| formula | space group | system | experimental value | functional | remark | result |
|---|---|---|---|---|---|---|
| RbNaMg2Sb2 | P4mm | - | - | B1WC | - | computed E_g^dir 1.685 eV |
| Ga3AlPAs3 | R3m | -2.4% biaxial strain in the (11-20) plane | - | DD-r2SCANH | - | computed E_g^dir 1.829 eV |
| TlGaSSe | P63mc | +3.6% biaxial strain in the (0001) plane, other dimensions held | - | TPSSh | doubtful | computed E_g^dir 0.522 eV |
| K2MgZrS4 | P2/m | - | - | evGW0@r2SCAN | - | computed E_g^dir 2.965 eV |
| CdZn4Se4Te | R3m | +0.8% biaxial strain in the (11-20) plane | - | M08-HX | - | computed E_g^dir 3.084 eV |
| CaZn3SSe3 | P3m1 | - | - | DD-RSH-CAM | - | computed E_g^dir 3.086 eV |
| In2STe2 | Imm2 | - | - | PBEsol | - | computed E_g^dir 0.875 eV |
| Y2GeO5 | Cmc21 | +2% biaxial strain in the (001) plane, other dimensions held | - | SCAN0 | - | computed E_g^dir 4.918 eV |
| Bi2S2Se | R-3m | +1.6% uniaxial strain along [1-100] | - | CAM-B3LYP | - | computed E_g^dir 4.153 eV |
| ZnSnP2 | P-4m2 | -0.8% biaxial strain in the (001) plane | unstrained ZnSnP2 (I-42d): band gap = 1.68 eV | SCAN | - | computed E_g^dir 0.906 eV |
| ilmenite-type ZnSiO3 | R-3 | at 5 GPa | - | PBEsol | - | computed E_g^dir 4.359 eV |
| CdZnSc4O8 | F-43m | - | - | HSE06 | - | computed E_g^dir 4.795 eV |
| AuCuHgSnS4 | I-4 | - | - | HISS+SOC | - | computed E_g^dir 0.864 eV; harmonic average of the effective mass of holes over crystal directions 0.320 m_0 |
| RbSrCO3F | P-6m2 | - | - | HSE06 | - | computed E_g^dir 6.074 eV |
| Ruddlesden-Popper Ba2ZrO4 | - | - | - | HSE06 | - | computed E_g^dir 4.788 eV |
| In4AlP4Bi | Imm2 | - | - | HSE06 | doubtful | computed E_g^dir 0.338 eV |
| Sr2AuO2Br | R-3m | - | - | PBEsol | - | computed E_g^dir 2.507 eV |
| SrBiAgSe3 | Cmcm | - | - | HSE12+SOC | - | computed E_g^dir 1.226 eV |
| Cd2SnZn2Te5 | Imm2 | - | - | r2SCAN+SOC | - | computed E_g^dir 1.387 eV |
| Pb3S2Se | Cmcm | - | - | HSE06 | - | computed E_g^dir 1.823 eV |
| wurtz-kesterite Cu2ZnSiS4 | - | +2% uniaxial strain along [100], other dimensions held | unstrained Cu2ZnSiS4 (wurtz-stannite, Pmn21): smallest direct gap = 3.32 eV (300 K) | HSE06 | - | computed E_g^dir 2.914 eV; energy relative to the unstrained structure 3.491 meV per atom; longitudinal stress in uniaxial tension (+) or compression (−) 3.009 GPa |
| Li2BaSrSb2 | P-3m1 | - | - | rSCAN | - | computed E_g^dir 1.306 eV |
| RbKCsRhH6 | P3m1 | - | - | HISS+SOC | - | computed E_g^dir 3.467 eV |
| hafnon (HfSiO4) | - | - | - | B3PW91 | - | computed E_g^dir 7.844 eV |
| Ti2Pt2GeSi | R3m | -1% biaxial strain in the (0001) plane | - | DSH+SOC | - | computed E_g^dir 1.907 eV |
| Zn2Sb2O7 | C2/m | - | - | HSE06 | - | computed E_g^dir 3.688 eV; arithmetic mean of the Voigt and Reuss shear moduli 30.95 GPa; modulus of elasticity (Hill average) 82.90 GPa; Poisson's ratio ν_H in the Hill approximation 0.339; polycrystalline longitudinal sound velocity 5.011 km s⁻¹; polycrystalline shear wave velocity 2.472 km s⁻¹ |
| Zn2Cd2OTe3 | C2 | - | - | HSE06 | - | computed E_g^dir 0.860 eV |
| epsilon-InSe | - | - | band gap = 1.31 eV (4 K, near-band-edge photoluminescence peak) | PBEsol+D3 | - | computed E_g^dir 0.304 eV |
| Ge6SSeTe4 | P3m1 | -2% biaxial strain in the (0001) plane | - | HSE06 | - | computed E_g^dir 0.940 eV |
| SrOBr | C2/m | at 1.5 GPa | - | HISS | - | computed E_g^dir 5.629 eV |
| LiSr2CuSb2 | P-6m2 | - | - | TPSSh | - | computed E_g^dir 1.280 eV |
| LuSbI6 | C2 | -1% biaxial strain in the (001) plane | - | HSE06+D3(BJ) | - | computed E_g^dir 3.138 eV; energy relative to the unstrained structure 0.973 meV per atom; avg. in-plane stress (+ = tension) -0.409 GPa |